{"compound": "TaB2", "space_group": "Cmmm", "experiment": "TaB2 (P6/mmm): volume = 8.93 Å³/atom (diffraction)", "method": "PET-OMAD-S (machine-learned potential)", "volume [Å^3/atom]": 9.0}
{"compound": "In4Sn(010) slab", "space_group": "C2/m", "system": "slab thickness = 3.6 Å", "method": "LDA", "remark": "doubtful: it includes the strain energy of another functional's geometry", "surface formation energy [J m-2]": 0.58}
{"compound": "ScSbSeTe2", "space_group": "R3m", "method": "PBE+D3(BJ)", "volume [Å^3/atom]": 27.7}
{"compound": "HfTaNbC3", "space_group": "P3m1", "system": "Lu substituting for Hf, 1 in 4", "method": "PBE", "unit-cell parameter a [Å]": 3.213, "lattice constant c [Å]": 7.887, "average bond length at the dopant site (6 nearest neighbors) [Å]": 2.350, "atomic volume change ΔΩ/Ω0 [%]": 0.960}
{"compound": "Gd2O2Se", "space_group": "P-3m1", "system": "(11-20) surface, 3.9 Å film", "method": "PBEsol", "surface formation energy [J m-2]": 0.96}
{"compound": "ZrTi2VC4", "space_group": "Pmmm", "system": "Nb atom occupying a vanadium lattice site, 1 of 4 replaced", "method": "PBE", "DOS within ~0.4 eV of EF [states/eV per atom]": 0.313}
{"compound": "orthorhombic tin selenide", "space_group": "Pnma", "system": "free-standing 2D crystal, 2 ML", "experiment": "bulk SnSe (Pnma): smallest direct gap = 1.3 eV", "method": "optB88-vdW", "theoretical direct band gap [eV]": 1.024}
{"compound": "ordered NbAs0.75P0.25", "space_group": "Cm", "system": "Sb atom occupying a P lattice site, 1 of 6 replaced", "method": "PBEsol", "substitution energy [eV]": 2.31}